Compound, Symmetry, System, Method, Remark, Result, lab value
orthorhombic Ni2P, No. 62, -, PBEsol, -, V/N 10.8 Å3/atom, Ni2P (P-62m): volume 11.17 Å³/atom (diffraction)
ZrO2, P42/nmc, +1.2% biaxial strain in the (001) plane, HSE06@PBE, -, theoretical lowest direct bandgap 5.949 eV, "ZrO2 (tetragonal, P42/nmc): smallest direct gap 5.87 eV (film, nanostructure, 5 nm layers in Al2O3 nanolaminate, Al2O3 absorption subtracted, optical transmission and reflection)"
rhombohedral Al4HfZrC5, No. 160, (0001) in-plane biaxial strain of -2.4%, rSCAN, -, electronic density of states near the Fermi level (within about 0.4 eV) 0.139 states/eV per atom, -
PbSi7C4Ge4, P3m1, at 7.5 GPa, PBEsol, -, unit-cell edge length a 2.985 Å; lattice parameter c 29.58 Å; ρ 5.399 g cm⁻³; average nearest-neighbor distance 2.080 Å; shortest Pb–neighbor distance in the first coordination shell 2.977 Å; maximum first-shell bond length around lead 3.193 Å, -
Ca2Cl3Br, P3m1, -, PBE+D3(BJ), -, ρ 2.579 g cm⁻³; average nearest-neighbor distance 2.768 Å; unit-cell edge length a 4.112 Å; lattice parameter c 11.71 Å; average of the 6 shortest interatomic distances from the Ca site 2.780 Å, -
tetragonal BaAl4, No. 139, -, AM05, without LO-TO splitting, top zone-centre optical mode 351 1/cm, -
diamond cubic Si, Fd-3m, -, r2SCAN, -, ρ 2.318 g cm⁻³; average nearest-neighbor distance 2.356 Å; unit-cell edge length a 5.440 Å; average of the 4 shortest interatomic distances from the Si site 2.356 Å, "density 2.329 g/cm³ (diamond, 300 K), a = 5.431 Å (crystalline)"
rhombohedral ordered Ge0.9Si0.1, No. 160, (0001) in-plane biaxial strain of +2.4%, PET-OMAD-S (machine-learned potential), -, V/N 23.3 Å3/atom, -
tetragonal Ge2Si, No. 119, -, LDA, -, V/N 21.6 Å3/atom, -
MnP-type FeP, Pnma, +3% biaxial strain in the (010) plane, vdW-DF-C09, doubtful, electronic density of states near the Fermi level (within about 0.2 eV) 0.202 states/eV per atom, -
Ta4MnS8, P63/mmc, +3% shear strain between [1-100] and [11-20], MACE-MPA-0 (machine-learned potential), not the ground state, energy relative to the unstrained structure 2.914 meV/atom; stress in shear 1.704 GPa, -
Ba3SrNb2O9, P63/mmc, at 2 GPa, revPBE, -, electron effective mass m* 1.45 m0, -